Hf2ZrCo2Si3 (space group Cmcm) by r²SCAN → energy of formation -0.8 eV per atom
Cu3AsS4 (space group I-42m) by r2SCAN+rVV10 → energy of formation -0.3 eV per atom [measured: Cu3AsS4 (Pmn21): formation enthalpy -172.2 kJ/mol (powder, 298 K, EMF)]
NaCoAs (space group P4/nmm) by DFT-LDA → energy of formation -0.4 eV per atom
Cu15Pr2Li2 (space group R-3m) by r²SCAN → energy of formation -0.1 eV per atom
Nb2SrLi2O7 (space group Cmcm) by r²SCAN → energy of formation -2.9 eV per atom
CsNa2BN2 (space group I4/mmm) by HSE → energy of formation -0.5 eV per atom
Sn2CaO3 (space group Pnma) by r²SCAN → energy of formation -2.0 eV per atom
Cu3K2Ge5O14 (space group P-1) by r2SCAN+U+rVV10 → energy of formation -1.7 eV per atom
Sb2OS2 (space group P4/nmm) by HSE06+D3 → energy of formation -0.6 eV per atom
NbTi3La3Ba2O15 (space group P3c1) by HSE → energy of formation -3.3 eV per atom
RuMgLaBaO6 (space group R3) by r²SCAN → energy of formation -2.7 eV per atom
Mo3Si4 (space group I4/mmm) by r²SCAN → energy of formation -0.4 eV per atom